Simulation summary

Task: estimate the HSEsol result for MgCd2ZnSe4 in P-42m, #111.
Answer: volume 25.9 Å³ per atom

Q: What does LAK give for α-NaAlO2 in R-3m?
A: The volume is 9.4 Å³ per atom.

In the lab, unstrained TaSe2 (P63/mmc) shows a volume of 21.67 Å³/atom (diffraction).
Q: What does rVV10 give for 1T-TaSe2 (+1% axial strain in the [1-100] direction)?
A: The volume is 22.9 Å³ per atom.

In the lab, unstrained TiPd3 (Pm-3m) shows a volume of 13.94 Å³/atom (diffraction).
Task: estimate the MEAM (force field) result for L12 TiPd3 (ε_biax = +2% in the (001) plane).
Answer: volume 15.0 Å³ per atom

Task: estimate the BEEF-vdW result for HfTiCSb in P6_3mc, #186.
Answer: volume 16.3 Å³ per atom

Q: What does rev-vdW-DF2 give for Li3Cl2At in Imm2, #44 (ε_biax = +1.2% in the (001) plane)?
A: The volume is 24.7 Å³ per atom.

As measured, K2AgAs (C2221) has a volume of 29.86 Å³/atom (diffraction).
Task: estimate the PBEsol result for K2AgAs in Cmcm, #63.
Answer: volume 28.9 Å³ per atom

Q: What does r2SCAN give for AsTe3 in P4/mmm?
A: The volume is 29.2 Å³ per atom.